Computed values

ZnMn<sub>3</sub>SeTe<sub>3</sub> (P3m1) / PBEsol / atomic volume 28.3 Å³ per atom
SrCa2MoN4 (Pmn21) / N12 (remark: doubtful) / directional harmonic mean hole mass ⟨1/m<sub>h</sub>*⟩⁻¹ 1.774 m_0
Ga<sub>2</sub>Al<sub>5</sub>P<sub>6</sub>As (R3m), at 1 GPa / HSE06 / ΔV/V -1.106 %
Zn<sub>2</sub>Ir<sub>2</sub>La (I4/mmm) / optB86b-vdW / DOS near E<sub>F</sub> (about ±0.2 eV) 0.434 states/eV per atom
monoclinic ordered FeTe0.5Se0.5S (Pm), at 8 GPa / rMS-RPBEl / atomic volume 15.4 Å³ per atom
CrTi<sub>2</sub>N<sub>3</sub> (I4/mmm), -2.25% biaxial strain in the (001) plane / MACE-MPA-0 (machine-learned potential) / E(ε) − E(0) 20.43 meV per atom / mean in-plane normal stress in the tension-positive convention -17.37 GPa
ZrSn<sub>2</sub>SeTe<sub>5</sub> (P3m1) / rev-vdW-DF2 / atomic volume 30.4 Å³ per atom
parawollastonite-type cadmium metasilicate, +2% uniaxial strain along [010], other dimensions held / r2SCAN / average electron effective mass 0.39 m_0
CoYF<sub>5</sub> (C2/c) / PBEsol / atomic volume 14.4 Å³ per atom
BiCaBa (P4/nmm) / PBEsol+D3(BJ) / formation energy -0.82 eV/atom
AlRu<sub>4</sub>Nb (F-43m) / r2SCAN / incompressibility 252 GPa
Cu<sub>4</sub>PbSrO<sub>6</sub> (C2/m) / r2SCAN / formation energy -1.18 eV/atom
beta-MoGe2 (I4/mmm), +1.5% uniaxial strain along [100] / vdW-DF-cx / atomic volume 15.3 Å³ per atom [measured: unstrained MoGe2 (Pnma): volume = 15.65 Å³/atom (diffraction)]
Bi<sub>2</sub>Si<sub>2</sub>O<sub>7</sub> (C2/m), +1% biaxial strain in the (001) plane, other dimensions held / r2SCAN / directional harmonic mean hole mass ⟨1/m<sub>h</sub>*⟩⁻¹ 0.920 m_0 / E(ε) − E(0) 1.964 meV per atom / mean in-plane normal stress in the tension-positive convention 2.690 GPa
ZrVS<sub>2</sub>Se<sub>2</sub> (P-3m1), at 1 GPa / revTPSS / total magnetic moment per atom 0.17 μB per atom
cubic double perovskite strontium aluminum niobate, +2.25% biaxial strain in the (111) plane, other dimensions held / HSE06 (remark: doubtful: the result may have an error that comes from the set-up or the analysis) / average electron effective mass 0.93 m_0
Mo<sub>2</sub>V<sub>3</sub>NbSi<sub>2</sub> (Pmm2), +1.5% uniaxial strain along [010] / HISS / DOS near E<sub>F</sub> (about ±0.2 eV) 0.302 states/eV per atom / E(ε) − E(0) 4.025 meV per atom / σ (uniaxial, tension positive) 6.149 GPa
zinc aluminate spinel (Fd-3m), +1.5% shear strain between [001] and [110] / G0W0+BSE / index of refraction at 589 nm (excitons included) 1.781 [measured: unstrained ZnAl2O4 (spinel, Fd-3m): refractive index = 1.782 (at 589 nm)]
SrCsH<sub>3</sub> (Pm-3m), on the lattice of CsCaH3 / r2SCAN / directional harmonic mean hole mass ⟨1/m<sub>h</sub>*⟩⁻¹ 0.673 m_0
Y4Fe2TiO10 (I4/mmm) / r2SCAN / maximum local spin moment 3.700 Bohr magnetons
ZnCuAgGeTe<sub>4</sub> (I-4) / r2SCAN / DOS near E<sub>F</sub> (about ±0.2 eV) 0.068 states/eV per atom
TaZrAl<sub>2</sub>N<sub>4</sub> (P2/m) / r2SCAN / atomic volume 9.8 Å³ per atom
RaAgSF (P4/nmm), +1.5% uniaxial strain along [001] / HSE06 / a 4.319 Å / length of lattice vector c 9.692 Å / ρ<sub>calc</sub> 7.072 g cm⁻³ / ⟨d<sub>NN</sub>⟩ 2.707 Å / shortest F–neighbor distance in the first coordination shell 2.719 Å / distance from F to its farthest first-shell neighbor 3.054 Å
HfCu<sub>2</sub>Te<sub>3</sub> (C2/m), -1.2% uniaxial strain along [100] / r2SCAN / atomic volume 24.9 Å³ per atom [measured: unstrained HfCu2Te3 (C2/m): volume = 24.42 Å³/atom (diffraction)]
Pd2In (Pnma) / r2SCAN / a 5.682 Å / unit-cell edge length b 4.210 Å / length of lattice vector c 8.325 Å / ρ<sub>calc</sub> 10.93 g cm⁻³ / ⟨d<sub>NN</sub>⟩ 2.736 Å
Mn6Al2O (P-3m1) / PBEsol+SOC / DOS near E<sub>F</sub> (about ±0.2 eV) 0.877 states/eV per atom / maximum local spin moment 2.985 Bohr magnetons / max. abs. orbital moment on a single atom 0.006 Bohr magnetons
NiCo<sub>3</sub> (I4/mmm), -1% uniaxial strain along [110] / r2SCAN / DOS near E<sub>F</sub> (about ±0.2 eV) 0.787 states/eV per atom / near-E<sub>F</sub> spin polarization -66.47 % / maximum local spin moment 1.923 Bohr magnetons / E(ε) − E(0) 1.071 meV per atom / σ (uniaxial, tension positive) -2.975 GPa
Sn<sub>4</sub>H<sub>8</sub>N<sub>2</sub>S<sub>2</sub> (C2/c) / M06-SX / calculated smallest valence-to-conduction band gap at the same k-point 3.113 eV
Ir<sub>3</sub>CoRh<sub>4</sub>Mn<sub>4</sub>Si<sub>4</sub> (P-43m) / PBEsol / DOS near E<sub>F</sub> (about ±0.4 eV) 0.567 states/eV per atom / near-E<sub>F</sub> spin polarization -9.74 % / maximum local spin moment 3.524 Bohr magnetons
orthorhombic silicon diselenide (Ibam), +3% biaxial strain in the (001) plane / LDA (remark: doubtful: it relaxed to a cell whose proportions differ from the given one's by over 8%) / atomic volume 27.3 Å³ per atom [measured: unstrained SiSe2 (Ibam): volume = 28.28 Å³/atom (diffraction)]
Lu<sub>2</sub>Ge<sub>2</sub>O<sub>5</sub> (P-3m1) / rev-vdW-DF2 / lowest zone-center optical phonon frequency (negative if imaginary) -179.8 cm-1 / onset energy of strong light absorption (abs. coeff. 10/μm) 2.300 eV / R(589 nm) 24.54 % / index of refraction at 589 nm 2.911 / imaginary refractive index (589 nm) 0.366 / index of refraction at 193 nm 2.026
Y2Ru2O7 (Fd-3m), -1.5% uniaxial strain along [001] / PBEsol / calculated band gap 0.00 eV